[DFT-PBE] HfSnSe4 in P-4m2, under 0.5 GPa pressure: volume = 26 Å³/atom
[DFT-PBEsol] ordered Zr0.25Ti0.75O2 in Cm, +1% uniaxial deformation along [100]: volume = 12 Å³/atom
[PBE+U] SrNi2Ge2O8 in P-3c1: volume = 16 Å³/atom
[RPBE] Ag2PbGeSe4 in I-4: volume = 32 Å³/atom
[DFT (LDA)] Sn in Pm-3m: volume = 27 Å³/atom; vs measured: Sn (I41/amd): volume 27.06 Å³/atom (298 K, diffraction)
[DFT-r2SCAN] Hf3Ge2 in P4/mbm, +3.6% uniaxial deformation along [110]: volume = 19 Å³/atom
[MACE-MPA-0 (machine-learned potential)] SnC (tin carbide) in R3m: volume = 16 Å³/atom
[PET-MAD-S 1.6 (machine-learned potential)] PdCdSi in Fmmm, under 3 GPa pressure: volume = 17 Å³/atom
[rSCAN] NiSi2 (nickel disilicide) in Fm-3m: volume = 13 Å³/atom; vs measured: volume 13.17 Å³/atom (diffraction)
[DFT-r2SCAN] ScTaSnAs in Pmmn: volume = 21 Å³/atom
[DFT-PBE] PdNiGe in P3m1, -1.6% biaxial strain in the (0001) plane: volume = 14 Å³/atom
[rev-vdW-DF2] In4Se3S in P-3m1, P-3m1 order with 17% unlike pairs: volume = 29 Å³/atom
[DFT-PBEsol] ordered Ge0.1Si0.9 in R3m: volume = 20 Å³/atom
[DFT-PBE] TaSi5C5Sn in P3, +1.5% uniaxial deformation along [11-20]: volume = 13 Å³/atom
[DFT-PBE] ReFeAs in P-62m: volume = 13 Å³/atom
[DFT-PBEsol] ordered Sn0.1Si0.4Ge0.5 in Imm2: volume = 22 Å³/atom
[SevenNet-0 (machine-learned potential)] ScLuO3 in I4/mcm: volume = 13 Å³/atom
[PBE+D3(BJ)] NbPt2Se6 in C2/m: volume = 21 Å³/atom
[DFT (LDA)] hexagonal sodium antimonide: volume = 27 Å³/atom; vs measured: volume 29.48 Å³/atom (diffraction)
[DFT (LDA)] Si3Ge5 in P-43m, +0.5% biaxial strain in the (001) plane: volume = 21 Å³/atom
[Stillinger-Weber (force field)] Zn6SeS2Te3 in P31m: volume = 25 Å³/atom
[revTPSS] cubic Laves phase CaPd2, under 12 GPa pressure: volume = 17 Å³/atom
[DFT-PBEsol] ordered GaP0.25As0.75 in Amm2, -1.5% isotropic strain within the (001) plane: volume = 22 Å³/atom
[DFT-r2SCAN] CdVO3 in Cmcm: volume = 16 Å³/atom; vs measured: CdVO3 (Pnma): volume 13.39 Å³/atom (diffraction)
[r2SCAN+D3(BJ)] Mo3ReS8 in Imm2, -1% isotropic strain within the (010) plane: volume = 18 Å³/atom
[PBE+D3(BJ)-ATM] SnZrO3 in R3m, +0.5% isotropic strain within the (0001) plane: volume = 15 Å³/atom
[MACE-MPA-0 (machine-learned potential)] Ni3Cu3Sn2 in Amm2: volume = 14 Å³/atom
[PET-OMAD-S (machine-learned potential)] TeSe2 in P43212, -1% biaxial strain in the (110) plane: volume = 29 Å³/atom
[DFT-r2SCAN] Sr2HfSnO6 in Fm-3m, under 3 GPa pressure: volume = 13 Å³/atom
[DFT-r2SCAN] TaPtGe in P4/nmm, under 4 GPa pressure: volume = 17 Å³/atom
[DFT-r2SCAN] ScZn2Se3F in P-6m2, under 8 GPa pressure: volume = 16 Å³/atom
[PET-OMAD-S (machine-learned potential)] wurtzite Si0.5Ge0.5, -1.5% uniaxial deformation along [11-20]: volume = 21 Å³/atom